According to r2SCAN meta-GGA, NaTa₁₂Nb₄W₅Se₂ in P4/mmm has a shear modulus of 50 GPa and a Young's modulus of 136 GPa.
According to r2SCAN meta-GGA, Sr₃Ca₃CuNi₄O₁₅ in P1 has a computed band gap of 0.36 eV.
At the DFT (PBEsol) level, LiHfCu₂ in I-42m shows a formation energy of -0.03 eV/atom.
At the HSE06 hybrid DFT level, GeAs in C2/m shows a computed least direct gap of 1.94 eV and a computed band gap with spin-orbit coupling of 1.79 eV. Experiment gives it a band gap of 0.8 eV (monoclinic layered, single crystal, 77 K, scanning tunnelling spectroscopy).
At the r2SCAN meta-GGA level, MgTa₂N₃ in P6₃/mcm shows a formation energy of -1.40 eV/atom.
According to r2SCAN meta-GGA, CsAsSe₂ in P2₁/c has a formation energy of -0.75 eV/atom.
According to r2SCAN meta-GGA, PdSnTe in P2₁3 has a formation energy of -0.42 eV/atom.
According to r2SCAN+rVV10, Bi15Te22 in Cm has a density of 7.19 g/cm³, an energy above competing phases of 67 meV/atom, a cohesive energy of 2.72 eV/atom and a states at Fermi level of 0.12 per eV per atom.
At the r2SCAN meta-GGA level, Ti₂CoAl₂Si in Cmcm shows a mean energy of a set of vacancies of 2.14 eV.
According to r2SCAN meta-GGA, cubic CaF₂(111) has an ionization energy of 8.50 eV. In the lab, CaF2 (Fm-3m) shows an ionisation energy of 11.96 eV (printed as work function, counted from valence band top).
At the r2SCAN meta-GGA level, Ca7PbO8 in Fm-3m shows a shear modulus of 73 GPa and a Young's modulus of 180 GPa.
According to PBE0, Ba₃Sr₃Be₂O₈ in R32 has a formation energy of -2.73 eV/atom.